First-principles data

* wurtzite CdS (P63mc): r2SCAN+D3(BJ) ΔE relative to the ZB phase -2.37 meV atom⁻¹
* monoclinic HfO6SnZn2 (P2_1/c, #14), -1.5% equibiaxial strain in (010): MACE-MPA-0 (machine-learned potential) strain energy Es 5.158 meV atom⁻¹, mean in-plane stress (negative in compression) -4.862 GPa
* orthorhombic ordered Ti0.75Zr0.25O2 (Cmmm, #65): PBEsol volume per atom 9.6 Å^3/atom
* Mn2CoFeGe2 (P-6m2): MACE-MPA-0 (machine-learned potential) volume per atom 12.6 Å^3/atom
* tetragonal Na2OSb2Ti2 (I4/mmm, #139): PBE volume per atom 20.7 Å^3/atom; vs measured: volume = 20.40 Å³/atom (diffraction)
* monoclinic ordered MoS0.75SeTe0.25 (Cm, #8), uniaxially strained by -0.8% along [010]: GFN1-xTB (tight binding) CBM effective mass 0.80 m_e
* OPb, two-dimensional crystal, -2% equibiaxial in-plane strain: LDA electron affinity 2.16 eV
* orthorhombic Hf2MgO5 (Cmcm, #63), +1% equibiaxial strain in (010): PBEsol longest Hf–neighbour distance in the first coordination sphere 2.221 Å, strain perpendicular to the (010) plane -0.790 %
* cubic AlCu (Pm-3m, #221), with the lattice vectors of NiAl: PBE ⟨dNN⟩ 2.507 Å, mean bond length between the Cu site and its 8 nearest neighbours 2.507 Å
* rhombohedral C2NbTi (R-3m, #166): PBE volume per atom 10.7 Å^3/atom
* trigonal ordered TaWSe2.5Te1.5 (P3m1, #156), +3% equibiaxial strain in (0001): rev-vdW-DF2 (remark: doubtful: the average over energy may be far from the value at the Fermi level itself, and can even change the other way) DOS within ~0.4 eV of EF 0.388 states/eV per atom
* monoclinic BaPSe3 (P2_1/c, #14): PBE lattice constant a 7.136 Å, lattice parameter b 8.136 Å, lattice parameter c 12.48 Å, theoretical density 4.469 g/cm³, ⟨dNN⟩ 2.436 Å, β (conventional cell) 123.8 degrees; vs measured: a = 7.046 Å (single crystal, single-crystal X-ray diffraction, on the paper's own axes)